DFT results

Within LDA (VWN), BaEuSi4 (#164) is found to have a mean density of states in a window of roughly ±0.2 eV centred on E_F of 0.533 states/eV per atom, a spin polarization near the Fermi level of 36.82 % and a highest spin moment of any atom of 6.661 μ_B. A freestanding sheet of TiZrS2Se2 was studied in r²SCAN, where its E_vac − E_VBM equals 5.85 eV. TiPtSiGe (#26) was studied in PBE, where its atomic volume equals 16.3 Å^3/atom. Within revPBE, Ge4SSeTe2 (#12) (P = 1 GPa) (remark: doubtful: the gap is so narrow that the bands may be crossed or inverted) is found to have a calculated E_g^dir of 0.020 eV. Within PBE, FeNi (#166) is found to have a mean density of states in a window of roughly ±0.2 eV centred on E_F of 0.904 states/eV per atom, a ⟨v_F⟩ of 3.456 10⁵ m/s, a spin polarization near the Fermi level of -61.36 % and a highest spin moment of any atom of 2.549 μ_B. In experiments on FeNi (alloy, Fm-3m), the ordered moment is 2.6 μB (for Fe, neutron diffuse scattering). zinc-blende ZnS (F-43m) (+1% biaxial strain in the (111) plane) was studied in MS2, where its calculated E_g^dir equals 2.383 eV. As measured, unstrained ZnS (β, F-43m) has a band gap of 3.54 eV (300 K). Na2SO (#187) (P = 5 GPa) was studied in PBE, where its atomic volume equals 15.8 Å^3/atom. CuMnSeTe (#42) was studied in rev-vdW-DF2 (remark: not the ground state), where its highest spin moment of any atom equals 3.310 μ_B. Within PBE, Ni4AgCuSn2 (#6) is found to have an enthalpy of formation of 0.00 eV atom⁻¹. Within rVV10, bismuth monobromide (BiBr) (#12) is found to have a calculated E_g^dir of 0.349 eV. Within PBEsol, BaFe2P2 (#139) is found to have an atomic volume of 17.2 Å^3/atom. Experiment gives it a volume of 18.35 Å³/atom (diffraction). LuYAl2O6 (#225) was studied in PBEsol, where its atomic volume equals 9.8 Å^3/atom. Within SevenNet-l3i5 (machine-learned potential), ZrWN2 (#123) is found to have an atomic volume of 11.4 Å^3/atom. Within r2SCANh, ScInSiGeO7 (#1) ((001)-plane biaxial strain: -1.2%) is found to have a calculated E_g^dir of 4.979 eV. Within HSE06@PBE, Sr3MgPtO6 (#167) (+1.6% uniaxial deformation along [1-100]) is found to have a calculated E_g^dir of 4.561 eV. Within PET-MAD-S 1.6+D3(BJ) (machine-learned potential), orthorhombic perovskite BTO ((001)-plane biaxial strain: -0.8%) is found to have an elastic strain energy of 1.791 meV per atom and an average in-plane stress (σ_xx + σ_yy)/2 (tensile > 0) of -2.850 GPa. CuInCl4 (P2/m) was studied in PBE+D3(BJ), where its calculated band gap equals 0.49 eV. rutile titania was studied in PBE, where its enthalpy of formation equals -3.00 eV atom⁻¹. Experiment gives it a formation enthalpy of -3.252 eV/atom (rutile, 298 K). Within PBE0, FeSi-type ruthenium monosilicide (#198) ((001)-plane biaxial strain: -0.75%) (remark: doubtful: the step to a band edge, which was taken from another method's bands, may not hold here) is found to have a calculated E_g^dir of 1.564 eV. In the lab, unstrained RuSi (P213) shows a band gap of 0.26 eV (electrical transport). ordered Sn0.125Si0.875 (#38) ((001)-plane biaxial strain: -2%) was studied in r²SCAN, where its elastic strain energy equals 9.094 meV per atom and its average in-plane stress (σ_xx + σ_yy)/2 (tensile > 0) equals -3.442 GPa. Within PBE, ZrSiC2 (#156) (remark: doubtful: it includes the strain energy of another functional's geometry) is found to have an enthalpy of formation of -0.06 eV atom⁻¹. BeZn3Te4 (#8) (Cm site ordering, fraction of unlike pairs = 42%) was studied in PBE, where its unit-cell parameter a equals 14.15 Å, its cell length b equals 4.266 Å, its c lattice constant equals 7.408 Å, its ρ equals 5.394 g/cm^3 and its average nearest-neighbor distance ⟨d_NN⟩ equals 2.562 Å. Within rSCAN, tungsten (W) (remark: doubtful) is found to have a mean density of states in a window of roughly ±0.2 eV centred on E_F of 0.403 states/eV per atom. AlTaC2 (#186) was studied in PET-OMat-S (machine-learned potential), where its lowest optical-branch frequency at the BZ center (negative for an imaginary mode) equals 75.34 cm-1. Within HSE06@PBE, T1-phase sodium niobium oxide is found to have a calculated band gap of 3.54 eV. Experimentally, NaNbO3 (Pbcm) has an optical gap of 3.5 eV (at an unstated temperature, by electron energy-loss spectroscopy, on a polycrystal). Within PBE, ordered Si1.5Ge0.5C (#156) is found to have a mean density of states in a window of roughly ±0.2 eV centred on E_F of 0.249 states/eV per atom. indium(III) arsenide (InAs) (#205) was studied in PBEsol+D3(BJ), where its atomic volume equals 25.2 Å^3/atom. Experiment gives InAs (F-43m) a volume of 27.79 Å³/atom (diffraction). Within rigid-ion Morse (force field), LiNbO3-type manganese metastannate ((0001)-plane biaxial strain: +2%) is found to have an atomic volume of 12.1 Å^3/atom. In the lab, unstrained MnSnO3 (R-3) shows a volume of 12.02 Å³/atom (diffraction). PbSi4C5 (R3m) was studied in SevenNet-l3i5 (machine-learned potential), where its incompressibility equals 198 GPa. Within PET-OMat-S (machine-learned potential), hafnium orthosilicate (HfSiO4) (#65) is found to have an atomic volume of 10.3 Å^3/atom. When HfSiO4 (I41/amd) is measured, the volume is 10.73 Å³/atom (diffraction). Ga2AlN3 (#156) (P3m1 site ordering, fraction of unlike pairs = 33%) was studied in LDA, where its atomic volume equals 10.8 Å^3/atom. ordered Sc0.75Ga0.25N (#65) was studied in PBE0, where its calculated E_g^dir equals 2.213 eV.